Simulation summary

- Heusler LuNi2Sn: PBEsol, quasi-harmonic to first order mean linear thermal expansion at 300 K by PBEsol 15.3 10⁻⁶/K, mean linear thermal expansion from 300 to 1000 K by PBEsol 15.7 10⁻⁶/K, mean Grüneisen parameter at 300 K by PBEsol 2.34, thermal pressure coefficient at 300 K by PBEsol 6.07 MPa/K
- As1 K1 Sr1 (space group P4/nmm, tetragonal): r2SCAN+rVV10 formation energy -0.95 eV/atom
- Ca1 Hf2 S4 (space group R-3m, rhombohedral): r2SCAN+rVV10, from the Fermi surface mean plasma frequency 4.03 eV
- Ba7 Ca1 O24 Ti8 (space group R3m, rhombohedral): r2SCAN+rVV10 formation energy -3.48 eV/atom
- I6 K2 Mg1 Sr1 (space group Cmc2_1, orthorhombic): DFT (r2SCAN) density 3.52 g/cm³, energy above competing phases 19 meV/atom, cohesive energy 2.90 eV/atom
- rocksalt AgI, temperature: 300, carriers: holes, doping: 19: r2SCAN's bands with HSE06's correction to the gap (with spin-orbit coupling) theoretical band gap with spin-orbit coupling 1.50 eV [experiment: AgI (cubic): band gap = 2.8 eV]
- cubic CsHgCl3: hybrid DFT (HSE06) theoretical least direct gap 1.92 eV
- Tl2PtTiS4 (space group I4/mcm): DFT (PBE) magnetic moment 0.00 μB/atom
- Ag1 Br2 Cu1 Hg1 I2 (space group C2, monoclinic): r2SCAN+rVV10 volume 31.1 Å³/atom
- Fe1 Ru2 Ta1 (space group Fm-3m, cubic): DFT (r2SCAN) largest atomic moment 3.48 μB, magnetisation 0.95 T, size of the spin polarisation at Fermi level 18 %, lead of parallel spins over the best other order 56 meV per magnetic atom
- Hf1 Ir1 Si1 (space group Pnma, orthorhombic): DFT (r2SCAN) formation energy -1.16 eV/atom
- Mg2 P1 Rh1 (space group Fm-3m, cubic): DFT (r2SCAN) volume 15.5 Å³/atom
- In2 Li1 P2 (space group R-3m, rhombohedral), gap: own, wavelength: 589, thickness: 500: DFT (r2SCAN) theoretical height of the onset of absorption above the band gap 0.32 eV, theoretical Kane energy of the transition across the least direct gap 3.07 eV, spread of the onset of absorption between polarisations 0.51 eV, absorption coefficient at 589 nm 17.52 per μm, limiting solar efficiency of a film 500 nm thick 23.1 %
- Al3 Ca1 Pd2 (space group P6/mmm, hexagonal): r2SCAN+rVV10 volume 17.7 Å³/atom
- Cd2 In2 La1 Lu1 (space group P3m1, trigonal): DFT (PBEsol) resistivity at 300 K 27.8 μΩ cm
- AgScO2 (space group P63/mmc): r2SCAN+rVV10 formation energy -2.53 eV/atom
- Al2 Re8 Ru1 Si3 (space group P4mm, tetragonal): DFT (r2SCAN) formation energy -0.34 eV/atom
- Bi2 Dy1 I1 O4 (space group P4/mmm, tetragonal): self-consistent phonons (a learned potential corrected by PBEsol, on DFT's structure as the potential relaxed it when warm) volume at 300 K by SCPH in a potential corrected to PBEsol 18.22 Å³ per atom, anharmonicity σ at 300 K by SCPH as relaxed by a learned potential corrected to PBEsol 0.28 [experiment: volume = 18.23 Å³/atom (diffraction)]
- I2 Nb1 Se2 (space group C2/m, monoclinic): r2SCAN+rVV10 lowest optical vibration at Γ 50 cm⁻¹, highest vibration at Γ, with the longitudinal shift 340 cm⁻¹
- Ir1 Mo1 Ti2 (space group Fm-3m, cubic): PBEsol with the coupling to phonons Sommerfeld coefficient γ 14.81 mJ/(mol K²)
- K1 Nb1 O5 Si1 (space group P4_1, tetragonal): DFT-LDA formation energy -2.95 eV/atom
- Mg2 Se3 Sr1 (space group Cmc2_1, orthorhombic): DFT (r2SCAN) largest longitudinal piezoelectric stress coefficient e 0.94 C/m², largest longitudinal piezoelectric strain coefficient 45.1 pC/N, largest longitudinal piezoelectric voltage coefficient g 319.7 mV m/N, largest piezoelectric shear coefficient of any cut 50.8 pC/N, hydrostatic piezoelectric coefficient 13.1 pC/N, largest coupling k² of a plate's longitudinal thickness vibration 18.6 %
- Cd1 Li1 P1 S4 (space group I-4, tetragonal): DFT (r2SCAN) magnetic moment 0.00 μB/atom
- wolframite-type NiWO4: r2SCAN+rVV10 density 8.09 g/cm³
- O5 Sc2 Zr1 (space group P-1, triclinic): DFT (r2SCAN) (remark: without LO-TO splitting) highest zone-center phonon 708 cm-1
- Ac2 O2 Te1 (space group I4/mmm, tetragonal): DFT (r2SCAN) density-of-states mass of the electrons 0.48 mₑ, electron mass in the lightest direction 0.34 mₑ, electron mass in the heaviest direction 1.16 mₑ, electrons' distance to the next band at their edge 0.44 eV, density-of-states mass of the holes 4.13 mₑ, hole mass in the lightest direction 0.45 mₑ
- K12 S12 Si1 Ti2 (space group P-42_1c, tetragonal): DFT-LDA magnetic moment 0.00 μB/atom
- GaSbO4 (space group Cmmm): a calculation of effective masses (r2SCAN on HSE06's structure, without spin-orbit coupling) hole mass in the lightest direction 1.10 mₑ, hole mass in the heaviest direction 1.90 mₑ, holes' distance to the next band at their edge 0.70 eV, least vertical distance from the electrons' band to the next, near its edge, in r2SCAN 4.12 eV, holes' least distance to the next band, among the states near their edge 0.61 eV
- Li2In2SiSe4 (space group Ibam): r2SCAN+rVV10 magnetic moment 0.00 μB/atom
- Cl1 F1 Sn1 (space group Pnma, orthorhombic): r2SCAN+rVV10 highest vibration at Γ, without the longitudinal shift 348 cm⁻¹, strongest Raman line between 120 and 400 cm⁻¹ 248 cm⁻¹, scattering efficiency of the strongest Raman line between 120 and 400 cm⁻¹ 373.2 10⁻⁹ per cm and steradian, scattering efficiency of all the Raman lines between 120 and 400 cm⁻¹, longitudinal ones aside 825.4 10⁻⁹ per cm and steradian, share of the strongest Raman line between 120 and 400 cm⁻¹ in the spectrum's area 31 %
- Al2 B2 O7 Sr1 (space group R-3c, rhombohedral): r2SCAN+rVV10 lowest optical vibration at Γ 13 cm⁻¹, highest vibration at Γ, with the longitudinal shift 1410 cm⁻¹
- OsSi4P4 (space group P1): hybrid DFT (HSE06) theoretical band gap 2.10 eV